Computed values

Q: What does r2SCAN give for Bi2MnAlO6 (P4/mmm, #123)?
A: The net moment is 0.39 μB per atom.

Task: estimate the SevenNet-0+D3(BJ) (machine-learned potential) result for Sc2CF2 (R-3m, #166) (remark: without LO-TO splitting).
Answer: top optical phonon 528 cm⁻¹

Q: What does r²SCAN+D3(BJ) give for C18H8N4O2 (C2/m, #12) (at 4 GPa)?
A: The volume is 8.3 Å³ per atom.
Experimentally, C18H8N4O2 (C2/m) at ambient pressure has a volume of 10.04 Å³/atom (296 K, diffraction).

Q: What does evGW0@r²SCAN give for BaSrLaBiO6 (Cm, #8)?
A: The theoretical band gap is 4.09 eV.

Task: estimate the BEEF-vdW result for cadmium orthogermanate (I4/mmm, #139).
Answer: energy of formation -1.16 eV per atom

Task: estimate the SevenNet-0 (machine-learned potential) result for TaWCo9Cu (R3m, #160) (remark: without LO-TO splitting).
Answer: top optical phonon 273 cm⁻¹

Q: What does MACE-MPA-0 (machine-learned potential) give for Cs2UO2I4 (C2/m, #12)?
A: The bulk modulus is 10 GPa.

Q: What does TASK give for PICl6 (P-421m)?
A: The median energy of the optical transitions is 10.38 eV.

Q: What does TASK give for NaNCO (R3m, #160) (+1.2% biaxial strain in the (0001) plane)?
A: The hole mass (harmonic mean over directions) is 1.933 m_e.

Q: What does PBEsol give for niobium monoarsenide (I41md, #109) (+1.5% shear strain between [100] and [001])?
A: The energy relative to the unstrained cell is 0.791 meV/atom and the shear stress is 1.142 GPa.

Q: What does r2SCAN give for TiCuAgF8 (P3m1, #156) (at 16 GPa) (remark: doubtful)?
A: The density of states within about 0.4 eV of the Fermi level is 0.102 states/eV per atom and the largest spin moment on one atom is 0.823 μB.

Q: What does r2SCAN give for WCo3Si4 (R3, #146)?
A: The density of states within about 0.2 eV of the Fermi level is 0.706 states/eV per atom.

Q: What does HSE06 give for NaBiSTe (R3m, #160)?
A: The mean electron mass is 0.19 electron masses.

Task: estimate the OFR2 result for VZrCN (P4mm, #99).
Answer: density of states within about 0.2 eV of the Fermi level 0.516 states/eV per atom

Q: What does PBEsol give for Ti2V3Mo (R-3m, #166)?
A: The elastic constant C33 is 272.3 GPa, the elastic constant C44 is 39.38 GPa, the Poisson's ratio (Hill average) is 0.385, the longitudinal speed of sound in a polycrystal is 6.017 km/s, the transverse speed of sound in a polycrystal is 2.600 km/s and the elastic Debye temperature is 355.5 K.

Task: estimate the r2SCAN result for Cu2HgGeSeS2Te (Cm, #8).
Answer: energy of formation -0.28 eV per atom